Q: What does PBEsol, harmonic give for C2 Lu1 Nb1 (R$\bar{3}$m, No. 166)?
A: The lowest zone-centre optic phonon wavenumber calculated with PBEsol (negative when imaginary) is 151 1/cm, the highest Γ-point phonon frequency without LO-TO splitting (PBEsol) is 670 1/cm, the lowest phonon frequency at cell-doubling q-points (PBEsol, negative if imaginary) is 108 1/cm, the largest imaginary phonon frequency from PBEsol (shown as negative, 0 if none) is 0 1/cm, the upper edge of the PBEsol phonon spectrum is 670 1/cm and the PBEsol mean phonon frequency ⟨ω⟩ is 361 1/cm.

Task: estimate the PBEsol, harmonic result for Ba2 O6 Sb1 Sc1 (Fm$\bar{3}$m, No. 225).
Answer: lowest zone-centre optic phonon wavenumber calculated with PBEsol (negative when imaginary) 102 1/cm, highest Γ-point phonon frequency without LO-TO splitting (PBEsol) 740 1/cm, lowest phonon frequency at cell-doubling q-points (PBEsol, negative if imaginary) 91 1/cm, largest imaginary phonon frequency from PBEsol (shown as negative, 0 if none) 0 1/cm, upper edge of the PBEsol phonon spectrum 740 1/cm and PBEsol mean phonon frequency ⟨ω⟩ 302 1/cm

Q: What does PBEsol, harmonic give for O8 Sn3 Ti1 (Immm, No. 71) (element: Ti)?
A: The lowest zone-centre optic phonon wavenumber calculated with PBEsol (negative when imaginary) is 97 1/cm, the highest Γ-point phonon frequency without LO-TO splitting (PBEsol) is 744 1/cm, the lowest phonon frequency at cell-doubling q-points (PBEsol, negative if imaginary) is 78 1/cm, the largest imaginary phonon frequency from PBEsol (shown as negative, 0 if none) is 0 1/cm, the upper edge of the PBEsol phonon spectrum is 759 1/cm and the PBEsol mean phonon frequency ⟨ω⟩ is 368 1/cm.

Q: What does PBEsol, harmonic give for Cu3 Hf5 (P4/mmm, No. 123)?
A: The lowest zone-centre optic phonon wavenumber calculated with PBEsol (negative when imaginary) is 47 1/cm, the highest Γ-point phonon frequency without LO-TO splitting (PBEsol) is 164 1/cm, the lowest phonon frequency at cell-doubling q-points (PBEsol, negative if imaginary) is -25 1/cm, the largest imaginary phonon frequency from PBEsol (shown as negative, 0 if none) is -25 1/cm and the upper edge of the PBEsol phonon spectrum is 172 1/cm.

Q: What does PBEsol, harmonic give for B2 CoBe?
A: The lowest zone-centre optic phonon wavenumber calculated with PBEsol (negative when imaginary) is 543 1/cm, the highest Γ-point phonon frequency without LO-TO splitting (PBEsol) is 543 1/cm, the lowest phonon frequency at cell-doubling q-points (PBEsol, negative if imaginary) is 121 1/cm, the largest imaginary phonon frequency from PBEsol (shown as negative, 0 if none) is 0 1/cm, the upper edge of the PBEsol phonon spectrum is 543 1/cm and the PBEsol mean phonon frequency ⟨ω⟩ is 358 1/cm.

Q: What does PBEsol, harmonic give for Rh4Zn3Sn (P4/mmm) (element: Zn)?
A: The lowest zone-centre optic phonon wavenumber calculated with PBEsol (negative when imaginary) is 93 1/cm, the highest Γ-point phonon frequency without LO-TO splitting (PBEsol) is 250 1/cm, the lowest phonon frequency at cell-doubling q-points (PBEsol, negative if imaginary) is 68 1/cm, the largest imaginary phonon frequency from PBEsol (shown as negative, 0 if none) is 0 1/cm, the upper edge of the PBEsol phonon spectrum is 263 1/cm and the PBEsol mean phonon frequency ⟨ω⟩ is 166 1/cm.

Task: estimate the PBEsol, harmonic result for N5 Ta4 (I4/m, No. 87).
Answer: lowest zone-centre optic phonon wavenumber calculated with PBEsol (negative when imaginary) 113 1/cm, highest Γ-point phonon frequency without LO-TO splitting (PBEsol) 704 1/cm, lowest phonon frequency at cell-doubling q-points (PBEsol, negative if imaginary) 89 1/cm, largest imaginary phonon frequency from PBEsol (shown as negative, 0 if none) 0 1/cm, upper edge of the PBEsol phonon spectrum 728 1/cm and PBEsol mean phonon frequency ⟨ω⟩ 375 1/cm

Task: estimate the PBEsol, harmonic result for 1T'-TaTe2 (C2/m).
Answer: lowest zone-centre optic phonon wavenumber calculated with PBEsol (negative when imaginary) 53 1/cm, highest Γ-point phonon frequency without LO-TO splitting (PBEsol) 229 1/cm, lowest phonon frequency at cell-doubling q-points (PBEsol, negative if imaginary) 21 1/cm, largest imaginary phonon frequency from PBEsol (shown as negative, 0 if none) -13 1/cm and upper edge of the PBEsol phonon spectrum 232 1/cm

Task: estimate the PBEsol, harmonic result for dinickel nitride (P4/mmm, No. 123).
Answer: lowest zone-centre optic phonon wavenumber calculated with PBEsol (negative when imaginary) 195 1/cm, highest Γ-point phonon frequency without LO-TO splitting (PBEsol) 748 1/cm, lowest phonon frequency at cell-doubling q-points (PBEsol, negative if imaginary) 60 1/cm, largest imaginary phonon frequency from PBEsol (shown as negative, 0 if none) 0 1/cm, upper edge of the PBEsol phonon spectrum 778 1/cm and PBEsol mean phonon frequency ⟨ω⟩ 297 1/cm

Task: estimate the PBEsol, harmonic result for Au3 Ba1 Si1 (P4/nmm, No. 129).
Answer: lowest zone-centre optic phonon wavenumber calculated with PBEsol (negative when imaginary) 13 1/cm, highest Γ-point phonon frequency without LO-TO splitting (PBEsol) 317 1/cm, lowest phonon frequency at cell-doubling q-points (PBEsol, negative if imaginary) -22 1/cm, largest imaginary phonon frequency from PBEsol (shown as negative, 0 if none) -22 1/cm and upper edge of the PBEsol phonon spectrum 321 1/cm

Q: What does PBEsol, harmonic give for baddeleyite-type hafnium(IV) oxide?
A: The lowest zone-centre optic phonon wavenumber calculated with PBEsol (negative when imaginary) is 116 1/cm, the highest Γ-point phonon frequency without LO-TO splitting (PBEsol) is 756 1/cm, the lowest phonon frequency at cell-doubling q-points (PBEsol, negative if imaginary) is 78 1/cm, the largest imaginary phonon frequency from PBEsol (shown as negative, 0 if none) is 0 1/cm, the upper edge of the PBEsol phonon spectrum is 790 1/cm and the PBEsol mean phonon frequency ⟨ω⟩ is 363 1/cm.
Experimentally, HfO2 (P21/c) has a highest zone-centre phonon of 773 cm⁻¹ (Raman scattering).

Task: estimate the PBEsol, harmonic result for Ge1 Ir1 (Pnma, No. 62) (element: Ge).
Answer: lowest zone-centre optic phonon wavenumber calculated with PBEsol (negative when imaginary) 69 1/cm, highest Γ-point phonon frequency without LO-TO splitting (PBEsol) 261 1/cm, lowest phonon frequency at cell-doubling q-points (PBEsol, negative if imaginary) 23 1/cm, largest imaginary phonon frequency from PBEsol (shown as negative, 0 if none) 0 1/cm, upper edge of the PBEsol phonon spectrum 261 1/cm and PBEsol mean phonon frequency ⟨ω⟩ 157 1/cm

Q: What does PBEsol, harmonic give for Gd1 Ni7 O12 (Im$\bar{3}$, No. 204)?
A: The lowest zone-centre optic phonon wavenumber calculated with PBEsol (negative when imaginary) is 123 1/cm, the highest Γ-point phonon frequency without LO-TO splitting (PBEsol) is 645 1/cm, the lowest phonon frequency at cell-doubling q-points (PBEsol, negative if imaginary) is 76 1/cm, the largest imaginary phonon frequency from PBEsol (shown as negative, 0 if none) is 0 1/cm, the upper edge of the PBEsol phonon spectrum is 645 1/cm and the PBEsol mean phonon frequency ⟨ω⟩ is 363 1/cm.

Q: What does PBEsol, harmonic give for As3 Ca1 Cu4 (P4/mmm, No. 123) (element: Ca)?
A: The lowest zone-centre optic phonon wavenumber calculated with PBEsol (negative when imaginary) is -33 1/cm, the highest Γ-point phonon frequency without LO-TO splitting (PBEsol) is 222 1/cm, the lowest phonon frequency at cell-doubling q-points (PBEsol, negative if imaginary) is -44 1/cm, the largest imaginary phonon frequency from PBEsol (shown as negative, 0 if none) is -44 1/cm and the upper edge of the PBEsol phonon spectrum is 243 1/cm.

Q: What does PBEsol, harmonic give for CaZn2BeO4 (I-42m)?
A: The lowest zone-centre optic phonon wavenumber calculated with PBEsol (negative when imaginary) is 143 1/cm, the highest Γ-point phonon frequency without LO-TO splitting (PBEsol) is 693 1/cm, the lowest phonon frequency at cell-doubling q-points (PBEsol, negative if imaginary) is 23 1/cm, the largest imaginary phonon frequency from PBEsol (shown as negative, 0 if none) is -41 1/cm and the upper edge of the PBEsol phonon spectrum is 801 1/cm.

Q: What does PBEsol, harmonic give for orthorhombic platinum monosilicide (Pnma, No. 62)?
A: The lowest zone-centre optic phonon wavenumber calculated with PBEsol (negative when imaginary) is -6 1/cm, the highest Γ-point phonon frequency without LO-TO splitting (PBEsol) is 409 1/cm, the lowest phonon frequency at cell-doubling q-points (PBEsol, negative if imaginary) is 35 1/cm, the largest imaginary phonon frequency from PBEsol (shown as negative, 0 if none) is -6 1/cm and the upper edge of the PBEsol phonon spectrum is 416 1/cm.

Q: What does PBEsol, harmonic give for Ba2 Te3 (P$\bar{1}$, No. 2)?
A: The lowest zone-centre optic phonon wavenumber calculated with PBEsol (negative when imaginary) is 41 1/cm, the highest Γ-point phonon frequency without LO-TO splitting (PBEsol) is 115 1/cm, the lowest phonon frequency at cell-doubling q-points (PBEsol, negative if imaginary) is 9 1/cm and the upper edge of the PBEsol phonon spectrum is 144 1/cm.

Q: What does PBEsol, harmonic give for Ge1 Sc1 Ta1 (I4/mmm, No. 139)?
A: The lowest zone-centre optic phonon wavenumber calculated with PBEsol (negative when imaginary) is 112 1/cm, the highest Γ-point phonon frequency without LO-TO splitting (PBEsol) is 237 1/cm, the lowest phonon frequency at cell-doubling q-points (PBEsol, negative if imaginary) is -51 1/cm, the largest imaginary phonon frequency from PBEsol (shown as negative, 0 if none) is -51 1/cm and the upper edge of the PBEsol phonon spectrum is 243 1/cm.